{"compound": "H6PdPt", "space_group": "R-3, No. 148", "system": "under biaxial strain of -0.8% in the (10-10) plane", "method": "r2SCAN", "remark": "without LO-TO splitting", "highest Γ-point phonon frequency [cm^-1]": 2067}
{"compound": "O4Zn2Zr", "space_group": "Imma, No. 74", "method": "PBEsol+U", "CBM effective mass [mₑ]": 0.33}
{"compound": "CuPRu", "space_group": "F-43m, No. 216", "method": "r²SCAN+SOC", "formation enthalpy [eV per atom]": -0.30}
{"compound": "cinnabar (HgS)", "space_group": "P3_221, No. 154", "system": "under biaxial strain of +1.6% in the (11-20) plane", "method": "rVV10", "remark": "without LO-TO splitting", "highest Γ-point phonon frequency [cm^-1]": 312, "observed": "unstrained HgS (P3121): highest zone-centre phonon = 342 cm⁻¹ (Raman and infrared spectroscopy)"}
{"compound": "InPd3", "space_group": "Pm-3m, No. 221", "system": "+0.8% axial strain in the [110] direction", "method": "mBEEF", "average volume per atom [Å³ per atom]": 15.8}
{"compound": "CuInPd", "space_group": "C2/m, No. 12", "method": "PBEsol", "wavenumber of the lowest-lying optical phonon at the Brillouin zone centre (negative if imaginary) [cm^-1]": 64.02, "electron-phonon coupling parameter": 0.364, "mean free path of electrons at 300 K [nm]": 10.64}
{"compound": "CaCr2As2", "space_group": "P-3m1", "method": "SCAN", "remark": "not the ground state; doubtful: it includes the strain energy of another functional's geometry", "formation enthalpy [eV per atom]": -0.71}
{"compound": "GeLaPRu2", "space_group": "I4mm, No. 107", "system": "under biaxial strain of +2% in the (001) plane", "method": "HSE06", "density of states N(E) averaged over approximately EF ± 0.2 eV [states/eV per atom]": 0.315, "elastic strain energy [meV per atom]": 14.05, "mean in-plane stress (negative in compression) [GPa]": 6.366}
{"compound": "CdS2Se2Zn3", "space_group": "R3m, No. 160", "method": "MACE-MPA-0+D3(BJ) (machine-learned potential)", "formation enthalpy [eV per atom]": -0.70}
{"compound": "Au2CaS3SnTe", "space_group": "Cm, No. 8", "method": "r2SCAN", "average distance from the Ca site to its 4 nearest neighbors [angstrom]": 2.894}
{"compound": "AlBiHf", "space_group": "P4/nmm, No. 129", "method": "PBEsol", "bulk modulus K [GPa]": 77}
{"compound": "NiTi2", "space_group": "I4/mmm, No. 139", "system": "(001)-plane biaxial strain: +2.4%, cell clamped out of plane", "method": "PET-OMAD-S (machine-learned potential)", "elastic strain energy [meV per atom]": 15.09, "mean in-plane stress (negative in compression) [GPa]": 6.828}
{"compound": "N3TaW2", "space_group": "R32, No. 155", "method": "r2SCAN", "bulk resistivity × MFP, c direction [10⁻¹⁶ Ω m²]": 6.867}
{"compound": "ordered Mg0.5Zn0.5Te", "space_group": "I-42d, No. 122", "method": "r2SCAN", "remark": "without LO-TO splitting", "highest Γ-point phonon frequency [cm^-1]": 260}
{"compound": "HfRh3Ti2", "space_group": "P4/mmm, No. 123", "method": "PBEsol", "ρλ figure of merit for basal-plane transport [10⁻¹⁶ Ω m²]": 9.802, "bulk resistivity × MFP, c direction [10⁻¹⁶ Ω m²]": 19.54, "Hill-averaged Poisson ratio": 0.381, "longitudinal sound speed in the polycrystalline material [km s⁻¹]": 5.076, "aggregate shear-wave velocity VS [km s⁻¹]": 2.226, "ΘD (elastic) [K]": 302.0}
{"compound": "P5Y", "space_group": "P2_1/m, No. 11", "system": "+0.8% axial strain in the [010] direction", "method": "MACE-MPA-0 (machine-learned potential)", "average volume per atom [Å³ per atom]": 20.8}